Simulation summary

Crystal	Symmetry	Case	Functional	Result	observed
Fe2CuAl3	No. 123	+0.75% axial strain in the [110] direction	DFT (PBEsol)	lattice constant a 2.910 Å; lattice constant c 8.444 Å; density 5.949 g/cm³; mean distance to the nearest neighbour 2.451 Å; shortest distance from Al to its first shell of neighbours 2.414 Å; longest distance from Al to its first shell of neighbours 3.058 Å	-
BeZnSTe	No. 160	-	DFT (r2SCAN)	lattice constant a 3.906 Å; lattice constant c 19.40 Å; density 4.549 g/cm³; mean distance to the nearest neighbour 2.343 Å; shortest distance from Te to its first shell of neighbours 2.431 Å; longest distance from Te to its first shell of neighbours 2.536 Å	-
Hf3ZrCN3	No. 156	-	DFT (r2SCAN)	lattice constant a 3.178 Å; lattice constant c 10.95 Å; density 11.81 g/cm³; mean distance to the nearest neighbour 2.270 Å	-
TiMoSSe3	P3m1	-0.8% biaxial strain in the (0001) plane	r2SCAN+D3(BJ)	lattice constant a 3.324 Å; lattice constant c 12.69 Å; density 5.642 g/cm³; mean distance to the nearest neighbour 2.490 Å; shortest distance from Se to its first shell of neighbours 2.528 Å; longest distance from Se to its first shell of neighbours 2.553 Å	-
Sc2C	R-3m	-	DFT (r2SCAN)	lattice constant a 3.335 Å; lattice constant c 16.56 Å; density 3.183 g/cm³; mean distance to the nearest neighbour 2.285 Å; mean distance from Sc to its 3 nearest neighbours 2.285 Å	a = 3.337, c = 16.346 Å (295 K, powder X-ray diffraction)
Sn2CN4	No. 41	-	DFT (r2SCAN)	lattice constant a 6.243 Å; lattice constant b 15.13 Å; lattice constant c 5.640 Å; density 3.810 g/cm³; mean distance to the nearest neighbour 1.673 Å; shortest distance from N to its first shell of neighbours 1.215 Å	-
BaCu2O2	No. 141	under 9 GPa pressure	DFT (r2SCAN)	lattice constant a 5.468 Å; lattice constant c 9.984 Å; density 6.596 g/cm³; mean distance to the nearest neighbour 1.962 Å; shortest distance from O to its first shell of neighbours 1.815 Å; longest distance from O to its first shell of neighbours 1.815 Å	BaCu2O2 (I41/amd) at ambient pressure: a = 5.722, c = 10.064 Å (diffraction)
ordered Sc0.25In0.25Al0.5N	No. 160	ε_biax = +1% in the (0001) plane	DFT (r2SCAN)	lattice constant a 3.091 Å; lattice constant c 29.96 Å; density 5.421 g/cm³; mean distance to the nearest neighbour 2.150 Å; shortest distance from Sc to its first shell of neighbours 2.204 Å; longest distance from Sc to its first shell of neighbours 2.219 Å	-
TaMo4	No. 87	-	DFT (r2SCAN)	lattice constant a 7.105 Å; lattice constant c 3.178 Å; density 11.69 g/cm³; mean distance to the nearest neighbour 2.739 Å; shortest distance from Mo to its first shell of neighbours 2.731 Å; longest distance from Mo to its first shell of neighbours 2.773 Å	-
ordered Mg0.4Zn0.6O	No. 139	ε_biax = +3% in the (001) plane	DFT (r2SCAN)	lattice constant a 3.096 Å; lattice constant c 20.67 Å; density 5.446 g/cm³; mean distance to the nearest neighbour 2.063 Å; shortest distance from Zn to its first shell of neighbours 2.066 Å; longest distance from Zn to its first shell of neighbours 2.189 Å	-
BaLaN	No. 129	-	DFT (PBEsol)	lattice constant a 4.550 Å; lattice constant c 8.753 Å; density 5.319 g/cm³; mean distance to the nearest neighbour 2.855 Å; mean distance from La to its 4 nearest neighbours 2.430 Å	-
MoCo	No. 123	ε_biax = +1% in the (001) plane	DFT (r2SCAN)	lattice constant a 2.651 Å; lattice constant c 3.646 Å; density 10.03 g/cm³; mean distance to the nearest neighbour 2.615 Å; shortest distance from Mo to its first shell of neighbours 2.615 Å; longest distance from Mo to its first shell of neighbours 2.651 Å	-